[v2-sregTM] C10H4N4S4 [P21/c]: calculated energy band gap = 1.87 eV [observed: optical gap = 2.61 eV (powder, diffuse reflectance)]
[MS2] InCs3F6 [Fm-3m]: calculated energy band gap = 5.70 eV
[revM06] GaCd2LiTe4 [I-4]: calculated energy band gap = 3.23 eV
[HSEsol] Si2CN4 [Aea2]: calculated energy band gap = 5.69 eV
[DFT-PBEsol] ordered Ba0.5Sr0.5Te [P4/mmm]: calculated energy band gap = 1.48 eV
[DFT-r2SCAN] CoPtSr2Si2 [P-4m2], +0.8% (001) biaxial strain: calculated energy band gap = 0.00 eV
[GFN1-xTB (tight binding)] Ge5Si8C [R3m], -3% biaxial strain in the (0001) plane: calculated energy band gap = 0.00 eV
[SCAN] carbon diselenide [P42/mnm], at 4 GPa, initial structure P41212: calculated energy band gap = 1.07 eV
[DFT-HSE06] Cr2GeN [P63/mmc]: calculated energy band gap = 0.00 eV
[DFT-PBEsol] hexagonal dicerium trioxide, -1.5% (11-20) biaxial strain: calculated energy band gap = 0.00 eV [observed: unstrained Ce2O3 (P-3m1): band gap = 2.4 eV (optical measurement)]
[DFT-HSE06] ZnTi2Zr2 [Cmmm], in the Zr2Ti2Ag lattice: calculated energy band gap = 0.00 eV
[r2SCAN+D3(BJ)] 2H-SnS2 [P-3m1], +3.6% shear strain between [1-100] and [11-20]: calculated energy band gap = 1.58 eV [observed: unstrained SnS2 (hexagonal, P-3m1): band gap = 2.22 eV (300 K)]
[DFT-HSE06] Pb2Sr3O7 [Cmcm]: calculated energy band gap = 1.82 eV
[DFT-HSE06] Ba3SnTe3S [Cm]: calculated energy band gap = 1.78 eV
[r2SCANh] bismuth(III) fluoride [P63/mmc], under an applied pressure of 5 GPa: calculated energy band gap = 6.83 eV
[HISS+SOC] ordered Zr1.5Ti0.5CGa [P3m1]: calculated energy band gap = 0.00 eV
[DFT-HSE06] ordered Cs0.5K0.5TlSe2 [I4]: calculated energy band gap = 2.00 eV
[DFT-HSE06] In2Sb2B3N7 [Imm2], on the lattice of In2Al2B3N7: calculated energy band gap = 0.00 eV
[DFT-HSE06] Zn4NiLu [F-43m], in the LuRuZn4 lattice: calculated energy band gap = 0.00 eV
[WC] Ge3SSeTe [Cm]: calculated energy band gap = 0.29 eV
[DFT-PBEsol] AuMn3N [P-4m2], +1.5% (110) biaxial strain: calculated energy band gap = 0.00 eV
[DFT-HSE06] NaAlSiS4 [I-4]: calculated energy band gap = 5.16 eV
[GFN1-xTB (tight binding)] Si3C4 [C2/m], [100]–[010] shear strain: +4.5%: calculated energy band gap = 1.21 eV
[DFT-HSE06] InCuSeS [P1], P1 ordered phase, 58% dissimilar pairs: calculated energy band gap = 0.36 eV [observed: InCuSeS (alloy, I-42d): band gap = 1.2 eV]
[DFT (LDA)] RhAuSe2 [P63/mmc], [0001]–[11-20] shear strain: +6.75%: calculated energy band gap = 0.00 eV
[DFT-PBEsol] La5CoSn [P4/mmm], -3.6% biaxial strain in the (001) plane: calculated energy band gap = 0.00 eV
[HSE06+D3(BJ)] GeSeTe [P1]: calculated energy band gap = 0.67 eV
[DFT-HSE06] BeNa2GeP2 [P3m1]: calculated energy band gap = 1.86 eV
[r2SCAN+D3(BJ)] WSSe [Cm]: calculated energy band gap = 1.14 eV [observed: WSSe (P3m1): optical gap = 1.84 eV (film, 1 layer, photoluminescence band centre)]
[MGGAC] Zn2Ba2AsSbF2 [P4mm]: calculated energy band gap = 0.55 eV
[AM05] sodium aurate [Cmcm], uniaxial [010] strain of +2%: calculated energy band gap = 0.91 eV
[DFT-HSE06] carbon ditelluride [P42/mnm], under an applied pressure of 2 GPa: calculated energy band gap = 0.76 eV